First-principles data

| Compound | Symmetry | System | Theory | Remark | Result | expt. |
|---|---|---|---|---|---|---|
| AlPO4 | I-4 | - | PBE+D3(BJ) | - | elastic modulus C33 66.01 GPa; elastic modulus C44 19.10 GPa; ν_VRH 0.132; polycrystalline longitudinal sound velocity 4.771 km/s; transverse sound velocity v_t of the polycrystalline aggregate 3.107 km/s; Debye temperature Θ_D from the average sound velocity 413.6 K | AlPO4 (α-quartz type, P3121): Poisson's ratio 0.09 (298 K, Hill average from single-crystal constants, ultrasonic pulse), longitudinal speed of sound 5.29 km/s (298 K, Hill average from single-crystal constants, ultrasonic pulse), transverse speed of sound 3.55 km/s (298 K, Hill average from single-crystal constants, ultrasonic pulse), Debye temperature 492.5 K (298 K, from elastic constants, ultrasonic pulse) |
| CoPdNi₂Ge₄ | Pm | - | MACE-MPA-0 (machine-learned potential) | without LO-TO splitting | highest Γ-point phonon frequency 249 cm^-1 | - |
| V₄O₃F₉ | C2 | - | PBE+U | - | ΔH_f -2.96 eV atom⁻¹ | - |
| delta3-molybdenum mononitride | - | - | PBE+D3(BJ) | - | cell volume per atom 9.9 Å3/atom | volume 10.01 Å³/atom (diffraction) |
| ZnNb₂Se₆ | P4₂/mnm | - | PBE | - | cell volume per atom 23.9 Å3/atom | - |
| Sc₅InN₆ | C2/m | - | PBE | - | cell volume per atom 11.8 Å3/atom | - |
| MoReS₄ | - | 2D sheet | PBE | - | work function φ 4.46 eV | - |
| Ti4Al2CN | P-3m1 | - | SevenNet-0 (machine-learned potential) | - | cell volume per atom 13.6 Å3/atom | - |